Task: estimate the PBE result for K2ClBr (R-3m) (under biaxial strain of +1.5% in the (0001) plane) (remark: without LO-TO splitting).
Answer: highest-frequency Γ mode without LO–TO splitting 140 cm-1

Q: What does r2SCAN give for AlTi2C MAX phase (remark: without LO-TO splitting)?
A: The highest-frequency Γ mode without LO–TO splitting is 650 cm-1.

Task: estimate the PBE result for TiHfPb2O6 (P4mm) (initial space group Cm) (remark: without LO-TO splitting).
Answer: highest-frequency Γ mode without LO–TO splitting 747 cm-1

Task: estimate the GFN1-xTB (tight binding) result for wurtzite InN (under biaxial strain of +2% in the (10-10) plane) (remark: without LO-TO splitting).
Answer: highest-frequency Γ mode without LO–TO splitting 423 cm-1
As measured, InN (F-43m) has a highest zone-centre phonon of 457 cm⁻¹ (film, Raman scattering).

Q: What does PBEsol give for PdK2C2 (P-3m1) (under biaxial strain of -2.25% in the (10-10) plane) (remark: without LO-TO splitting)?
A: The highest-frequency Γ mode without LO–TO splitting is 1891 cm-1.
In experiments on unstrained PdK2C2 (P-3m1), the highest zone-centre phonon is 1850 cm⁻¹ (powder, Raman).

Q: What does PET-OMat-S (machine-learned potential) give for ThRh2Si2 (I4/mmm) (+2.4% biaxial strain in the (100) plane) (remark: without LO-TO splitting)?
A: The highest-frequency Γ mode without LO–TO splitting is 347 cm-1.

Task: estimate the SevenNet-l3i5 (machine-learned potential) result for Mo4HfN5 (C2/m) (remark: without LO-TO splitting).
Answer: highest-frequency Γ mode without LO–TO splitting 609 cm-1

Task: estimate the PBE result for Li3VO4 (Pmn21) (+0.8% uniaxial strain along [010]) (remark: without LO-TO splitting).
Answer: highest-frequency Γ mode without LO–TO splitting 819 cm-1
In experiments on unstrained Li3VO4 (Pmn21), the highest zone-centre phonon is 884 cm⁻¹ (powder, infrared absorption).

Q: What does PET-OMat-S (machine-learned potential) give for Ga2NbMn (Pmn21) (remark: not the ground state; without LO-TO splitting)?
A: The highest-frequency Γ mode without LO–TO splitting is 252 cm-1.

Q: What does PET-OMat-S (machine-learned potential) give for MgHgO2 (P3m1) (remark: without LO-TO splitting)?
A: The highest-frequency Γ mode without LO–TO splitting is 566 cm-1.

Task: estimate the PET-MAD-S 1.6 (machine-learned potential) result for BiNb (I41md) (under biaxial strain of -0.8% in the (001) plane) (remark: without LO-TO splitting).
Answer: highest-frequency Γ mode without LO–TO splitting 229 cm-1

Task: estimate the GFN1-xTB (tight binding) result for VN (P63/mmc) (under biaxial strain of -1% in the (0001) plane) (remark: without LO-TO splitting).
Answer: highest-frequency Γ mode without LO–TO splitting 462 cm-1

Q: What does PET-MAD-S 1.6 (machine-learned potential) give for Al2Ga3P2Sb3 (Imm2) (remark: without LO-TO splitting)?
A: The highest-frequency Γ mode without LO–TO splitting is 420 cm-1.

Q: What does LDA give for CuAgS (Cmcm) (under biaxial strain of -3.6% in the (010) plane) (remark: doubtful: it relaxed to a cell whose proportions differ from the given one's by over 8%; without LO-TO splitting)?
A: The highest-frequency Γ mode without LO–TO splitting is 326 cm-1.

Q: What does SevenNet-l3i5 (machine-learned potential) give for Al5Ni2Rh5Ti2 (P4mm) (remark: without LO-TO splitting)?
A: The highest-frequency Γ mode without LO–TO splitting is 365 cm-1.

Task: estimate the PBEsol result for O3-RhNaO2 (under biaxial strain of -1.5% in the (0001) plane) (remark: without LO-TO splitting).
Answer: highest-frequency Γ mode without LO–TO splitting 528 cm-1

Q: What does PBEsol give for Mg2GeSiN4 (I-4) (at 2.5 GPa) (remark: without LO-TO splitting)?
A: The highest-frequency Γ mode without LO–TO splitting is 819 cm-1.

Q: What does SevenNet-0 (machine-learned potential) give for HgScF4 (R-3m) (remark: without LO-TO splitting)?
A: The highest-frequency Γ mode without LO–TO splitting is 467 cm-1.

Q: What does PET-OMat-S (machine-learned potential) give for InBN2 (P3m1) (remark: without LO-TO splitting)?
A: The highest-frequency Γ mode without LO–TO splitting is 1190 cm-1.

Q: What does revPBE+D3(BJ) give for hexagonal close-packed La (remark: without LO-TO splitting)?
A: The highest-frequency Γ mode without LO–TO splitting is 88 cm-1.

Q: What does PBEsol give for half-Heusler NiTiGe (F-43m) (remark: without LO-TO splitting)?
A: The highest-frequency Γ mode without LO–TO splitting is 291 cm-1.

Task: estimate the PBE result for c-BAs (remark: without LO-TO splitting).
Answer: highest-frequency Γ mode without LO–TO splitting 680 cm-1
In experiments on BAs (F-43m), the highest zone-centre phonon is 698 cm⁻¹ (zinc blende, single crystal, 294 K, Raman spectroscopy).

Q: What does SCAN give for rock-salt TiN (remark: without LO-TO splitting)?
A: The highest-frequency Γ mode without LO–TO splitting is 550 cm-1.

Q: What does SevenNet-l3i5 (machine-learned potential) give for rock-salt ZrN (Fm-3m) (remark: without LO-TO splitting)?
A: The highest-frequency Γ mode without LO–TO splitting is 452 cm-1.